DFT results

TiGe2 in I4/mmm by LDA → density of states within about 0.2 eV of the Fermi level 0.942 states/eV per atom, mean Fermi velocity 4.125 10⁵ m/s
MoNbTe4, 2D form by r2SCAN → density of states within about 0.2 eV of the Fermi level 0.627 states/eV per atom
Cu2Co3Ni3 in P-4m2, #115 by PBE → density of states within about 0.2 eV of the Fermi level 1.372 states/eV per atom, spin polarisation near the Fermi level -74.28 %, largest spin moment on one atom 1.763 μB
alpha-NiS in P6_3/mmc, #194 by LDA → density of states within about 0.2 eV of the Fermi level 0.654 states/eV per atom, mean Fermi velocity 3.371 10⁵ m/s
CrMoO6 in P4/mmm, #123 by PBE → density of states within about 0.2 eV of the Fermi level 0.515 states/eV per atom, spin polarisation near the Fermi level -21.80 %, largest spin moment on one atom 0.120 μB
HfTi2VSi4 in Pmm2, #25 by revTPSS → density of states within about 0.2 eV of the Fermi level 0.529 states/eV per atom
HfTiN in Pmn2_1, #31 by RPBE → density of states within about 0.2 eV of the Fermi level 0.464 states/eV per atom
CuRuRhNiAl4 in Pmm2, #25, strained +0.75% in shear between [100] and [010] by PBEsol → density of states within about 0.2 eV of the Fermi level 0.457 states/eV per atom, energy relative to the unstrained cell 0.282 meV/atom, shear stress 0.941 GPa
MoRu in P-6m2, #187, -1.2% (0001) biaxial strain by PBE → density of states within about 0.2 eV of the Fermi level 0.855 states/eV per atom, mean Fermi velocity 5.345 10⁵ m/s, energy relative to the unstrained cell 7.845 meV/atom, mean in-plane stress, positive in tension -7.540 GPa
ScTaC2 in P63/mmc by PBEsol → density of states within about 0.2 eV of the Fermi level 0.143 states/eV per atom
B20 MnSi by LDA → density of states within about 0.2 eV of the Fermi level 0.660 states/eV per atom, spin polarisation near the Fermi level -40.95 %, largest spin moment on one atom 1.050 μB [lab value: ordered moment = 0.4 μB (cubic B20, for Mn, 0 K)]
ordered W0.2Mo0.8 in Fmmm, #69, strained +1.8% in shear between [001] and [010] by PBEsol → density of states within about 0.2 eV of the Fermi level 0.599 states/eV per atom, energy relative to the unstrained cell 2.432 meV/atom, shear stress 2.797 GPa
HfZrVN3 in P3m1, #156, strained +6.75% in shear between [11-20] and [0001] by r2SCAN+D3(BJ)-ATM (remark: doubtful) → density of states within about 0.2 eV of the Fermi level 0.495 states/eV per atom, energy relative to the unstrained cell 30.12 meV/atom, shear stress 13.26 GPa
MoPd2NiGe2 in P-4m2, -0.8% biaxial strain in the (100) plane by r2SCAN (remark: doubtful: the cells may differ in a second way, such as a distortion that only some of them made, so their differences needn't come from the stated change) → density of states within about 0.2 eV of the Fermi level 0.923 states/eV per atom, energy relative to the unstrained cell 0.682 meV/atom
AlB2-type NbB2 in P6/mmm, #191 by rev-vdW-DF2 → density of states within about 0.2 eV of the Fermi level 0.336 states/eV per atom, mean Fermi velocity 8.338 10⁵ m/s
ordered PtGe0.25Si0.75 in Pm, #6, keeping the Ni4GeSi3 lattice by PBEsol → density of states within about 0.2 eV of the Fermi level 0.189 states/eV per atom